Q: What does GGA-PBEsol give for RbMgHBr2 (Pmmm)?
A: The static dielectric constant is 8.8.

Q: What does GGA-PBEsol give for ScBN2 (P3m1) (at 5 GPa)?
A: The elastic constant C44 is -133.4 GPa.

Task: estimate the HSE06@PBE result for Li$_4$SrSe$_2$I$_2$ (#123) (+3% shear strain between [001] and [100]).
Answer: calculated smallest direct gap 3.087 eV

Task: estimate the HSE result for Ag$_3$PS$_4$ (#121).
Answer: calculated smallest direct gap 2.351 eV
Experimentally, Ag3PS4 (Pmn21) has a band gap of 2.43 eV (powder, diffuse reflectance).

Q: What does GGA-PBEsol give for ZrAg (#221)?
A: The density is 8.474 g/cm³, the mean distance to the nearest neighbour is 2.937 Å, the lattice constant a is 3.392 Å and the shortest distance from Ag to another atom is 2.937 Å.

Q: What does GGA-PBEsol give for Ni$_2$PdSn (#225)?
A: The density of states within about 0.2 eV of the Fermi level is 0.586 states/eV per atom, the mean Fermi velocity is 5.723 10⁵ m/s, the elastic constant C11 is 178.6 GPa, the elastic constant C12 is 187.1 GPa and the elastic constant C44 is 100.7 GPa.

Q: What does GFN1-xTB (tight binding) give for GaAlPAs (Pmm2) (+1% biaxial strain in the (001) plane)?
A: The volume is 22.4 Å³/atom.

Q: What does GGA-PBEsol give for Sr$_2$BN$_2$Br (#166) (-1% biaxial strain in the (0001) plane) (remark: without LO-TO splitting)?
A: The highest zone-center phonon frequency is 1736 cm-1.

Q: What does GGA-PBE give for perovskite KZnF3 (Pm-3m)?
A: The calculated band gap is 3.84 eV.

Q: What does r²SCAN give for Li$_3$Ti$_4$Cr$_2$O$_{13}$ (#12)?
A: The calculated gap between filled and empty bands at the mesh's k-points, which can be wider than the band gap (0 if under 0.1 eV) is 0.00 eV.

Q: What does MACE-MPA-0 (machine-learned potential) give for Nb$_3$V$_3$S$_8$ (#6) (remark: without LO-TO splitting)?
A: The highest zone-center phonon frequency is 373 cm-1.

Q: What does PET-OMAD-S (machine-learned potential) give for Ga$_2$AlAs$_3$ (#156) (-2.4% biaxial strain in the (10-10) plane, other dimensions held) (remark: without LO-TO splitting)?
A: The highest zone-center phonon frequency is 380 cm-1.

Q: What does GGA-PBE give for Al$_2$NP (#156)?
A: The density is 2.690 g/cm³, the mean distance to the nearest neighbour is 2.038 Å, the lattice constant a is 3.487 Å, the lattice constant c is 5.801 Å and the mean distance from the Al site to its first shell of neighbours is 2.100 Å.

Q: What does GGA-PBE give for cinnabar-type CdTe (P3121) (+3% biaxial strain in the (10-10) plane) (remark: doubtful)?
A: The energy relative to the unstrained cell is 10.49 meV/atom.

Q: What does GGA-PBE give for ψ-Au$_3$In$_2$?
A: The lattice constant a is 4.694 Å, the lattice constant c is 5.760 Å, the density is 12.40 g/cm³ and the mean distance to the nearest neighbour is 2.833 Å.
When it is measured, a = 4.537, c = 5.659 Å (X-ray diffraction).

Q: What does Stillinger-Weber (force field) give for ordered Hg$_{0.25}$Zn$_{0.75}$S (#6)?
A: The volume is 21.1 Å³/atom.

Task: estimate the PET-OMat-S (machine-learned potential) result for In$_2$GaP$_3$ (#156) (+1.5% biaxial strain in the (0001) plane).
Answer: energy relative to the unstrained cell 4.534 meV/atom and mean in-plane stress, positive in tension 1.929 GPa

Task: estimate the PBE+D3(BJ) result for HfTe$_2$ (#164).
Answer: volume 28.6 Å³/atom

Q: What does PET-OMat-S (machine-learned potential) give for VMo$_3$ (#65)?
A: The volume is 15.2 Å³/atom.

Q: What does r²SCAN give for Ru$_3$Ir$_2$Co (#164)?
A: The density of states within about 0.2 eV of the Fermi level is 0.978 states/eV per atom, the spin polarisation near the Fermi level is -6.44 % and the largest spin moment on one atom is 1.896 μB.

Q: What does PET-OMAD-S (machine-learned potential) give for Pt$_3$Li (#221)?
A: The longitudinal speed of sound in a polycrystal is 4.413 km/s, the transverse speed of sound in a polycrystal is 2.404 km/s and the elastic Debye temperature is 331.4 K.

Task: estimate the LDA+U result for Cd$_2$MnS$_3$ (#44).
Answer: largest spin moment on one atom 4.446 μB

Task: estimate the DFT-LDA result for WMoSSe3 (P3m1) (-1% uniaxial strain along [11-20]).
Answer: hole mass (harmonic mean over directions) 0.844 m_e

Q: What does DFT-LDA give for Fe2PtPdNi4 (Pmmm)?
A: The net magnetic moment is 1.12 μB/atom.

Q: What does PET-OMat-S (machine-learned potential) give for Cd$_6$S$_3$SeTe$_2$ (#156) (+1% biaxial strain in the (11-20) plane)?
A: The volume is 30.3 Å³/atom.

Q: What does MACE-MPA-0 (machine-learned potential) give for Mg3SSeTe (Imm2)?
A: The shear modulus (Hill average) is 17.21 GPa, the Young's modulus (Hill average) is 45.97 GPa, the Poisson's ratio (Hill average) is 0.336, the longitudinal speed of sound in a polycrystal is 4.757 km/s, the transverse speed of sound in a polycrystal is 2.366 km/s and the elastic Debye temperature is 260.2 K.

Q: What does r²SCAN give for CrNbO$_4$ (#63) (remark: not the ground state; doubtful)?
A: The hole mass (harmonic mean over directions) is 2.471 m_e.

Q: What does GGA-PBEsol give for CaZrO$_2$S (#123)?
A: The lowest optical phonon at the zone centre (negative if imaginary) is -226.8 cm⁻¹.

Task: estimate the CHGNet 0.3.0 (machine-learned potential) result for a sheet of Bi2Te3 (remark: without LO-TO splitting).
Answer: highest zone-center phonon frequency 95 cm-1

Task: estimate the r²SCAN result for a 2D form of CdF$_2$ (+2% biaxial strain in its plane).
Answer: electron affinity 4.42 eV

Q: What does r²SCAN give for CdZn3SeTe3 (Pmm2) (remark: doubtful: it includes the strain energy of another functional's geometry)?
A: The formation energy is -0.61 eV/atom.

Q: What does SevenNet-l3i5 (machine-learned potential) give for TaNb$_2$PO$_{10}$ (#99) (remark: without LO-TO splitting)?
A: The highest zone-center phonon frequency is 1035 cm-1.